Calculated properties

## BTe (C2/m, no. 12)
HSE06+D3 results
cell volume per atom: 19.7 Å^3/atom

## K2SnTe5 (I4/mcm, no. 140)
r²SCAN+rVV10 results
cell volume per atom: 34.4 Å^3/atom

## Y6HfN6F2 (R-3m, no. 166)
r²SCAN+rVV10 results
cell volume per atom: 13.8 Å^3/atom

## LiAlO2 (C2/c, no. 15)
HSE06 results
cell volume per atom: 7.8 Å^3/atom
expt.: LiAlO2 (P41212): volume = 10.52 Å³/atom (diffraction)

## Y3GeN2 (P63/mmc)
r2SCAN results
cell volume per atom: 17.6 Å^3/atom

## Ag2ZnSnS4 (Pm)
r²SCAN+rVV10 results
cell volume per atom: 20.5 Å^3/atom

## CaCuSF (P4/nmm, no. 129)
r2SCAN results
cell volume per atom: 15.0 Å^3/atom

## BaNi3As2 (C2/m)
r2SCAN results
cell volume per atom: 18.0 Å^3/atom

## LaBe2Ge2 (I4/mmm, no. 139)
r2SCAN results
cell volume per atom: 17.2 Å^3/atom

## Ba2BiMgO6 (Fm-3m)
r²SCAN+rVV10 results
cell volume per atom: 14.3 Å^3/atom

## TaNb8C3P5SBr (P3m1)
r²SCAN+D4 results
cell volume per atom: 15.1 Å^3/atom

## Cs3Cu3Mg2ZnTe6 (Imm2, no. 44)
r2SCAN results
cell volume per atom: 31.3 Å^3/atom

## Hf5Pd3 (P4/mmm, no. 123)
r2SCAN results
cell volume per atom: 19.1 Å^3/atom

## NaPrTe2 (Fd-3m, no. 227)
r²SCAN+rVV10 results
cell volume per atom: 33.3 Å^3/atom
expt.: volume = 33.19 Å³/atom (diffraction)

## SiO2 (I-42d, no. 122)
r2SCAN results
cell volume per atom: 14.9 Å^3/atom
expt.: SiO2 (P3221): volume = 12.54 Å³/atom (diffraction)

## Ga5AlSb5As (P3m1)
r²SCAN+rVV10 results
cell volume per atom: 27.5 Å^3/atom